Calculated properties

| compound | space group | system | measured | theory | remark | result |
|---|---|---|---|---|---|---|
| zinc-blende InAs | F-43m | neutral As interstitial, 32-atom cell | - | PBEsol | doubtful: the moment doesn't fit the electron count, so bands are partly filled on this k-mesh | net spin magnetization integrated over the cell 0.853 μB; largest on-site spin moment 0.265 μB |
| CaAl2Si2 | P-3m1, No. 164 | neutral silicon vacancy (V(Si)), in-plane strain: +1% biaxial, plane: (0001), cell size: 30 atoms, μ_i = μ_i(pure element) | - | PBE | - | ΔE_f 1.8 eV |
| Mn2CoNi | P4/mmm, No. 123 | - | - | PBEsol | - | volume 12 Å³ per atom |
| BiSbS3 | C2, No. 5 | neutral sulfur vacancy (V(S)) (next to 1 Bi and 1 Sb), 30 atoms per supercell, pure elements as reference | - | rSCAN | doubtful: it includes the strain energy of another functional's geometry | ΔE_f 0.9 eV |
| Y3AsP2 | Immm, No. 71 | - | - | PBEsol | - | density of states N(E) averaged over approximately E_F ± 0.4 eV 0.133 states/eV per atom; direction-averaged Drude plasma frequency 2.545 eV; (ρλ)_avg over directions 53.94 10⁻¹⁶ Ω m²; energy of mixing ΔE_mix (reference states: YAs and YP, both in space group Fm-3m) 4.411 meV per atom |
| Ge2N2O | Cmc21 | - | - | HSE06@PBE | - | calculated band gap 4.3 eV |
| KAlF4 | I-4m2, No. 119 | (100)-oriented surface, t_film = 7.3 Å | - | PBE | - | EA 2.7 eV |
| demicheleite-(Br) (BiSBr) | Pnma | - | formation enthalpy -168 kJ/mol (give or take 0.02, at 298 K, from decomposition pressures) | LAK | doubtful: it includes the strain energy of another functional's geometry | enthalpy of formation -0.7 eV atom⁻¹ |
| zinc-blende AlSb | - | neutral antimony vacancy (V(Sb)), 32-atom simulation cell | - | LDA | doubtful | net spin magnetization integrated over the cell 0.000 μB; largest on-site spin moment 0.000 μB |
| TaW2N3 | P-6m2 | (11-20) surface, 8.7 Å film | - | rev-vdW-DF2 | - | work function 4.7 eV |
| WSSe | - | neutral tungsten vacancy (V(W)) in a sheet, 36-atom simulation cell | - | r2SCAN | - | z_max − z_min of the atomic positions 3.264 Å; mean outward relaxation of the nearest neighbours around the defect 0.053 Å; maximum host-atom displacement 0.127 Å |
| wurtzite InSb | P63mc, No. 186 | (11-20)-oriented surface, t_film = 7.0 Å | - | PBE | - | average distance from each atom to its closest neighbor 2.848 Å; film thickness (nucleus to nucleus) 5.183 Å; shortest nearest-neighbor distance 2.829 Å |